First-principles data

In experiments on MgAl2O4 (cubic spinel, Fd-3m), the highest zone-centre phonon is 768 cm⁻¹ (single crystal, confocal Raman). At the DFT (r2SCAN) level, calcium titanate-type magnesium aluminum oxide (remark: without LO-TO splitting) shows a highest optical phonon frequency at Γ of 807 cm-1.

At the DFT (PBEsol) level, TiIrCoGe [I-4m2] (remark: without LO-TO splitting) shows a highest optical phonon frequency at Γ of 294 cm-1.

According to PET-OMat-S+D3(BJ) (machine-learned potential), Hg5S2Se2Te [R3m] (remark: without LO-TO splitting) has a highest optical phonon frequency at Γ of 255 cm-1.

According to DFT (r2SCAN), NbWCr2 [Fm-3m] (remark: without LO-TO splitting) has a highest optical phonon frequency at Γ of 287 cm-1.

According to hybrid DFT (HSE06), Ti2RhPtSi2 [P-6m2] (cell parameters taken from Ti2RhPtGa2) (remark: without LO-TO splitting) has a highest optical phonon frequency at Γ of 324 cm-1.

At the DFT (r2SCAN) level, potassium hydrogen sulfide [P2_1/m] ((001) plane strained biaxially by +2.4%, remaining dimensions unchanged) (remark: without LO-TO splitting) shows a highest optical phonon frequency at Γ of 2651 cm-1.

According to rev-vdW-DF2, ZrTaSeTe3 [P3m1] (under biaxial strain of +1% in the (0001) plane) (remark: without LO-TO splitting) has a highest optical phonon frequency at Γ of 241 cm-1.

At the DFT (PBEsol) level, Cu2In3 [P-3m1] (remark: without LO-TO splitting) shows a highest optical phonon frequency at Γ of 173 cm-1.

At the DFT (PBEsol) level, Pt3Cd [Pm-3m] (+0.8% biaxial strain in the (001) plane) (remark: without LO-TO splitting) shows a highest optical phonon frequency at Γ of 193 cm-1.

At the DFT (r2SCAN) level, SnHg3ZnS5 [R3m] (remark: without LO-TO splitting) shows a highest optical phonon frequency at Γ of 311 cm-1.

At the DFT (PBEsol) level, zinc metagermanate [R-3] (cell parameters taken from ZnSnO3) (remark: without LO-TO splitting) shows a highest optical phonon frequency at Γ of 586 cm-1.

At the r2SCAN+D3(BJ) level, Al2SeSBr2 [P-1] (on the lattice of Al2SeSCl2) (remark: without LO-TO splitting) shows a highest optical phonon frequency at Γ of 504 cm-1.

At the MACE-MPA-0 (machine-learned potential) level, V2Sn [I4/mmm] (at 6 GPa) (remark: without LO-TO splitting) shows a highest optical phonon frequency at Γ of 258 cm-1.

At the DFT (r2SCAN) level, tin carbide [P4_2/mnm] (remark: without LO-TO splitting) shows a highest optical phonon frequency at Γ of 694 cm-1.

At the PET-MAD-S 1.6+D3(BJ) (machine-learned potential) level, InGa4BP6 [P3m1] (remark: without LO-TO splitting) shows a highest optical phonon frequency at Γ of 723 cm-1.

According to PET-MAD-S 1.6 (machine-learned potential), CaLaCuGa [F-43m] (remark: without LO-TO splitting) has a highest optical phonon frequency at Γ of 173 cm-1.